Compound, Symmetry, Case, Functional, Remark, Result, experiment
Sc7GaN8, R-3m, -, GGA-PBE, -, average volume per atom 11 Å³/atom, -
ordered TiGa0.5Al0.5, "P4/mmm, tetragonal", +1.5% uniaxial deformation along [110], GGA-PBE, -, density of states N(E) averaged over approximately EF ± 0.2 eV 0.815 states/eV per atom; average vF 3.523 10⁵ m/s; strain energy per atom 1.452 meV/atom; tension-positive uniaxial stress 1.961 GPa, -
gallium triiodide (GaI3), -, "ultrathin sheet, at the lattice parameters of InI3", r²SCAN, without LO-TO splitting, maximum zone-center phonon frequency (no LO-TO splitting) 186 1/cm, -
Nb2Mo2Ge3Si5, "Amm2, orthorhombic", -, revTPSS, doubtful: it includes the strain energy of another functional's geometry, heat of formation -0.5 eV per atom, -
lead titanium hafnium oxide Pb2TiHfO6, "P4/mmm, tetragonal", -, vdW-DF-cx, doubtful: it includes the strain energy of another functional's geometry, heat of formation -2.7 eV per atom, -
SnSSe, "P-3m1, trigonal", -, r2SCAN+D3(BJ), -, crystallographic density Dx 5.170 g/cm^3; average nearest-neighbor distance 2.641 Å; lattice parameter along the a axis 3.743 Å; ⟨d⟩ from the Sn site to its 6 NNs 2.641 Å, a = 3.716 Å (CdI2 type (C6))
SiO2, Ima2, -, r²SCAN, -, calculated minimum vertical band gap 6.663 eV, "SiO2 (P42/mnm): optical gap 8.75 eV (single crystal, 290 K, optical absorption threshold)"
ordered Ti0.5Hf0.5S2, "P3m1, trigonal", -, PBE+D3(BJ), -, crystallographic density Dx 4.851 g/cm^3; average nearest-neighbor distance 2.477 Å; lattice parameter along the a axis 3.495 Å; lattice constant c 11.47 Å; ⟨d⟩ from the Hf site to its 6 NNs 2.514 Å, -
Pd4GeSi, C2/m, -1.2% biaxial strain in the (001) plane, MACE-MPA-0 (machine-learned potential), doubtful, average volume per atom 16 Å³/atom, -
cobalt iron vanadium oxide Co3Fe2VO8, "R-3m, rhombohedral", -, PBE+U, -, maximum site-projected spin moment 4.170 μB, -
cupric oxide (CuO), "P42/mmc, tetragonal", (001)-plane biaxial strain: +2.4%, SevenNet-l3i5 (machine-learned potential), -, average volume per atom 11 Å³/atom, unstrained CuO (C2/c): volume 10.13 Å³/atom (diffraction)
LaCo2GeSi, "I4mm, tetragonal", -, SCAN, -, density of states N(E) averaged over approximately EF ± 0.2 eV 0.601 states/eV per atom, -